compound, symmetry, system, theory, result, measured
Cd2 Ge2 Se1 Te3, Pmmm, -, DFT-r2SCAN, volume 26 Å³ per atom, -
Pd2 Pt1 Si4 Ti1, Pm, [010]–[001] shear strain: +4.5%, DFT-PBE, density of states within about 0.2 eV of the Fermi level 0.537 states/eV per atom; energy relative to the unstrained cell 6.035 meV/atom; shear stress 2.858 GPa, -
Cl6 Ti1 V1, P-31m, uniaxial [0001] strain of -1.6%, PBE+D3(BJ), net moment 0.2 μB per atom, -
Ge4 In1 Pd1 Y2, P4/mmm, -, PET-OMAD-S (machine-learned potential), elastic constant C44 19.35 GPa, -
Cs2PtCl6 (cesium chloroplatinate), Fm-3m, uniaxial [001] strain of +1.5%, DFT-r2SCAN, volume 31 Å³ per atom, unstrained Cs2PtCl6 (Fm-3m): volume 29.41 Å³/atom (diffraction)
Co3 Fe1, Cmmm, ε_biax = -2.4% in the (001) plane, revTPSS, density of states within about 0.2 eV of the Fermi level 0.914 states/eV per atom; mean Fermi velocity 3.298 10⁵ m/s; spin polarisation near the Fermi level -64.48 %; largest spin moment on one atom 2.472 μB, -
Nb1 Si8 Ti3, Pmm2, uniaxial [100] strain of +1%, PET-OMat-S (machine-learned potential), "energy relative to the unstrained cell 0.919 meV/atom; uniaxial stress, positive in tension 2.029 GPa", -
S2 Se2 V1 W1, P-6m2, -, DFT-PBEsol, density of states within about 0.2 eV of the Fermi level 0.461 states/eV per atom; spin polarisation near the Fermi level -37.72 %; largest spin moment on one atom 0.556 μB, -
cubic mercuric telluride, F-43m, -, SCAN, volume 34 Å³ per atom, volume 33.85 Å³/atom (diffraction)
CuInSSe, Cc, -, PBE+U, calculated smallest direct gap 0.319 eV, "CuInSSe (alloy, I-42d): band gap 1.2 eV"
C4 V3 Zr1, R-3m, -, PET-MAD-S 1.6 (machine-learned potential), elastic constant C44 196.2 GPa; Poisson's ratio (Hill average) 0.212; longitudinal speed of sound in a polycrystal 8.725 km/s; transverse speed of sound in a polycrystal 5.272 km/s; elastic Debye temperature 806.5 K, -
Mo6Co4Ni2C, Fd-3m, -, DFT-PBE, lattice constant a 10.86 Å, -
open-framework silicon (Si24), -, -, HSE06@PBE, calculated band gap 1.0 eV, "band gap 1.3 eV (orthorhombic o-Si24 (CAS zeolite type), quasidirect, approximate)"
Ag1 Al1 Li5 Sn1, R3m, uniaxial [0001] strain of -0.8%, DFT-PBEsol, lattice constant a 4.553 Å; lattice constant c 22.07 Å; density 3.624 g/cm³; mean distance to the nearest neighbour 2.710 Å; shortest distance from Al to its first shell of neighbours 2.618 Å; longest distance from Al to its first shell of neighbours 2.793 Å, -
Ge1 N4 Si2, Pm, ε_biax = +2.4% in the (001) plane, GFN1-xTB (tight binding), volume 12 Å³ per atom, -
L12 Nb3Si, -, -, DFT-PBE, lowest optical phonon at the zone centre (negative if imaginary) 201.1 cm⁻¹, -
C3 Mo1 W2, P-6m2, uniaxial [11-20] strain of +1%, DFT-r2SCAN, lattice constant c 8.492 Å; density 13.18 g/cm³; mean distance to the nearest neighbour 2.198 Å; shortest distance from Mo to its first shell of neighbours 2.198 Å; longest distance from Mo to its first shell of neighbours 2.206 Å; mean transverse strain -0.209 %, -
Ru3WO8, R-3, -, DFT-PBEsol, lattice constant a 6.833 Å; lattice constant c 8.529 Å; density 8.884 g/cm³; mean distance to the nearest neighbour 1.969 Å; shortest distance from W to its first shell of neighbours 1.963 Å; longest distance from W to its first shell of neighbours 1.963 Å, -
Cu (copper), Cmcm, -, EAM (force field), volume 12 Å³ per atom, "Cu (Fm-3m): volume 11.49 Å³/atom (180 K, diffraction)"
Mg2SeS, P63mc, -, DFT-PBEsol, density 2.731 g/cm³; mean distance to the nearest neighbour 2.476 Å; lattice constant a 4.109 Å; lattice constant c 13.27 Å; mean distance from the Mg site to its 4 nearest neighbours 2.509 Å, -
4H-silicon carbide, -, "-2.4% [0001] uniaxial strain, lateral dimensions fixed", DFT-PBEsol, "energy relative to the unstrained cell 10.54 meV/atom; uniaxial stress, positive in tension -13.70 GPa", -
Ba1 Ga1 Ni2 Si1, I4mm, -, DFT-PBE, density 5.765 g/cm³; mean distance to the nearest neighbour 2.538 Å; lattice constant a 4.212 Å; lattice constant c 11.45 Å; mean distance from the Ga site to its 4 nearest neighbours 2.388 Å, -
Al2 Co2 Ti1 W1, P-4m2, -, EAM (force field), volume 15 Å³ per atom, -
AlOCl, Pmmn, -2% uniaxial strain along [100], PBE+D2, calculated band gap 5.9 eV, -